Calculations on Ba2YTaO6 (Fm-3m) with r²SCAN, corrected for spin-orbit coupling yield a formation energy per atom of -3.48 eV/atom.
Calculations on LuCo₃ (R3̄m) with PBE0 yield a formation energy per atom of -0.10 eV/atom.
With rVV10, we obtain for rock-salt AgBr a formation energy per atom of -0.34 eV/atom. Experiment gives it a formation enthalpy of -0.5203 eV/atom (298.15 K).
With revPBE+D3, we obtain for antifluorite Na₂O a formation energy per atom of -1.33 eV/atom. Experimentally, it has a formation enthalpy of -414.8 kJ/mol (298 K).
Calculations on DyFeO3 (Pnma) with HSE06+D3 yield a formation energy per atom of -2.85 eV/atom. As measured, it has a formation enthalpy of -1370 kJ/mol (298.15 K, solid-state electrochemical cells and DSC).
With rVV10, we obtain for delta-TaN (Fm-3m) a formation energy per atom of -0.83 eV/atom. In experiments on TaN (hexagonal), the formation enthalpy is -1.3 eV/atom (298 K).
Calculations on V₂CAs MAX phase with vdW-DF-cx yield a formation energy per atom of -0.64 eV/atom.
Calculations on K₃Cu₃Th₂S₇ (Cmcm) with HSE06+D3 yield a formation energy per atom of -1.53 eV/atom.
With MS2, we obtain for TlTaS₃ (Pnma) a formation energy per atom of -0.81 eV/atom.
Calculations on perovskite YTiO₃ with PBE+D3 yield a formation energy per atom of -3.28 eV/atom.
With OFR2, we obtain for delta-NbNi₃ a formation energy per atom of -0.32 eV/atom. Experiment gives NbNi3 (Pmmn) a formation enthalpy of -130 kJ/mol, or -0.33 eV per atom (give or take 0.049, by calorimetry).
With r2SCAN, we obtain for rock-salt LaTe (Fm3̄m) a formation energy per atom of -1.84 eV/atom. In the lab, LaTe (Fm-3m) shows a formation enthalpy of -279.2 kJ/mol (298 K, Knudsen effusion mass spectrometry).
With MACE-MPA-0 (a learned potential that was trained on PBE), at its own relaxed structure and not DFT's, we obtain for CeB₄ (P4/mbm) a formation energy per atom of -0.64 eV/atom.
Calculations on YAB (YAl₃(BO₃)₄) (R32) with optB86b-vdW yield a formation energy per atom of -3.01 eV/atom.
Calculations on γ-CuTi-type ZrAg with PBE+D3 yield a formation energy per atom of -0.14 eV/atom.
Calculations on B2 LuIr (Pm3̄m) with HSEsol yield a formation energy per atom of -1.02 eV/atom. In experiments on it, the formation enthalpy is -171 kJ/mol (298 K, high temperature calorimetry).